First-principles data

When NbMo2N3 (P-6m2) is calculated with PET-MAD-S 1.6 (machine-learned potential), the bulk modulus B is 296 GPa.
When β′-ZnAg (Pm-3m) is calculated with PBE, the cell volume per atom is 16.1 A^3/atom. In experiments on it, the volume is 15.72 Å³/atom (diffraction).
When Ir2CoNi5Si8 (Pm) ([010] axis strained uniaxially by -2%) is calculated with MACE-MPA-0 (machine-learned potential), the strain-induced change in total energy is 0.899 meV/atom and the σ_uniaxial (tensile > 0) is -1.122 GPa.
We ran PBE on fcc nickel (nonmagnetic calculation) and found that its total energy minus that of the run with ferromagnetic starting moments is 56.35 meV per Ni atom.
When a 2D sheet of antimony telluride (Sb2Te3) is calculated with LDA, the computed bandgap energy is 0.77 eV.
When Ta3VO10 (Pm) (at 6 GPa) is calculated with PBEsol, the lattice parameter a is 6.066 angstrom, the b is 3.692 angstrom, the unit-cell edge length c is 7.104 angstrom, the mass density is 7.877 g/cm3, the ⟨d_NN⟩ is 1.891 angstrom and the shortest O–X distance (X in the first shell) is 1.829 angstrom.
We ran PBEsol on B3PAsSb (P3m1) and found that its harmonic mean of the directional hole effective masses is 0.268 m0, its G_H is 114.3 GPa, its aggregate Young's modulus Y (VRH) is 266.4 GPa, its elastic stiffness coefficient c11 is 292.4 GPa and its elastic stiffness coefficient c12 is 55.69 GPa.
When 19H-silicon carbide (P3m1) (biaxially strained by +2.4% in the (0001) plane, cell otherwise fixed) is calculated with HSE06@PBE, the computed min. direct gap is 4.083 eV. When unstrained SiC (cubic, F-43m) is measured, the smallest direct gap is 6.0 eV (300 K).